At the derived from a Pourbaix diagram (r²SCAN+U, with tabulated energies of ions and oxides) level, Ni12Fe11TiO32 (R-3m) shows a largest driving force per Ni atom to decompose in water at pH 14 from 0.6 to 1.5 V of 0.23 eV. At the HSE06 hybrid DFT level, rhombohedral NiMnI₂ (R3m, rhombohedral) shows a theoretical least direct gap of 2.03 eV. According to r2SCAN meta-GGA, rhombohedral Ca₃V₂O₈ (R3̄m, rhombohedral) has a volume of 14 Å³ per atom. According to DFT (PBE), cubic BaI₂ (Fm3̄m, cubic) has a theoretical least direct gap of 3.60 eV. At the r2SCAN meta-GGA level, NaGaSn2S6 (I-42d) shows a formation energy of -0.7 eV per atom. Measurements on MnO2 (phase not stated) find a bulk modulus of 340 GPa (polycrystal, adiabatic, Birch-Murnaghan fit, initial density 4.31 g/cm3, shock-wave Hugoniot). According to r2SCAN meta-GGA, trigonal MnO₂ (P3̄1m, trigonal) has a bulk modulus of 250 GPa. At the r2SCAN meta-GGA level, cubic Ba₂LuOsO₆ (Fm3̄m, cubic) shows a density of 8.55 g/cm³, an energy above competing phases of -90 meV/atom and a cohesive energy of 6.14 eV/atom. According to r²SCAN+rVV10, tetragonal CsRbCl (P4/nmm, tetragonal) has a theoretical band gap of 0.0 eV. At the r2SCAN meta-GGA level, tetragonal Ca₂ZrF₈ (I4̄2m, tetragonal) shows a volume of 14 Å³ per atom. According to r²SCAN+rVV10, tetragonal Mn₂Zn₂As₂Te (I4̄m2, tetragonal) has a net magnetic moment of 0.0 μB per atom. At the HSE06 hybrid DFT level, Lu3O4Cl (P4/mmm) shows a net magnetic moment of 0.0 μB per atom. According to r2SCAN meta-GGA, B2 HfIr has a theoretical band gap of 0.0 eV. At the r²SCAN+rVV10 level, CsTlI3 (Pm-3m) shows a formation energy of -1.0 eV per atom. At the r2SCAN meta-GGA level, monoclinic InAlTe₃ (Cm, monoclinic) shows a density of 4.39 g/cm³ and a cohesive energy of 3.05 eV/atom. At the r2SCAN meta-GGA level, hexagonal TiMnGe (P6̄2m, hexagonal) shows a theoretical band gap of 0.0 eV. According to r2SCAN meta-GGA, rhombohedral Ca₂Lu₂O₅ (R3m, rhombohedral) has a density of 6.82 g/cm³, an energy above competing phases of 167 meV/atom and a cohesive energy of 6.41 eV/atom.